Simulation summary

Within DFT-r2SCAN, BaAl2GeSi [I4mm] is found to have a bulk modulus of 51 GPa.
Within DFT-r2SCAN, LaMg5P4 [P-3m1] is found to have a bulk modulus of 69 GPa.
TlAgTe2 [I-42d] (no spin) was studied in r2SCAN+rVV10, where its bulk modulus equals 41 GPa.
NiAs-type CuSn [P63/mmc] was studied in DFT-r2SCAN, where its bulk modulus equals 90 GPa.
W4MoGaB2 [I4/mcm] was studied in DFT-r2SCAN, where its bulk modulus equals 298 GPa.
La2GdAu3In3 [Amm2] was studied in DFT-r2SCAN, where its bulk modulus equals 81 GPa.
LiTi2O2 [R-3m] was studied in DFT-r2SCAN, where its bulk modulus equals 141 GPa.
In the lab, WB (I41/amd) shows a bulk modulus of 381 GPa (powder, radial X-ray diffraction in a diamond anvil cell to 36 GPa). α-WB [I41/amd] was studied in DFT-r2SCAN, where its bulk modulus equals 362 GPa.
CsBSe3 [P21/c] was studied in DFT-r2SCAN, where its bulk modulus equals 15 GPa.
Within r2SCAN+rVV10, Bi7O5F11 [C2] is found to have a bulk modulus of 72 GPa.
Within DFT-r2SCAN, LaB3O6 [R3] is found to have a bulk modulus of 173 GPa.
shandite Rh3Sn2S2 was studied in DFT-r2SCAN, where its bulk modulus equals 118 GPa.
Within r2SCAN+rVV10, RbAlF4 [P4/mmm] is found to have a bulk modulus of 69 GPa.
SnSb3 [R-3m] was studied in DFT-r2SCAN, where its bulk modulus equals 31 GPa.
When TiO2 (P21/c) is measured, the bulk modulus is 290 GPa (powder, high-pressure X-ray diffraction). baddeleyite-type TiO2 [P21/c] was studied in r2SCAN+rVV10, where its bulk modulus equals 201 GPa.
Within DFT-r2SCAN, PtSbTe [P213] is found to have a bulk modulus of 101 GPa.
LaMg2Pd [Cmcm] was studied in DFT-PBE, where its bulk modulus equals 54 GPa.
Within DFT-r2SCAN, scheelite-type NaTcO4 [I41/a] is found to have a bulk modulus of 32 GPa.
Ti2VGeB4 [P3m1] was studied in DFT-r2SCAN, where its bulk modulus equals 217 GPa.
Within DFT-PBE, LiRh [P-6m2] is found to have a bulk modulus of 110 GPa.
Y2NbBe4S [R-3m] was studied in DFT-r2SCAN, where its bulk modulus equals 105 GPa.
Nd3CNCl2 [Cm] was studied in r2SCAN+rVV10, where its bulk modulus equals 47 GPa.
Within DFT-PBE, TaV4SnC3 [Pmn21] is found to have a bulk modulus of 197 GPa.
Hf4ReOs4Sn [R-3m] was studied in DFT-r2SCAN, where its bulk modulus equals 233 GPa.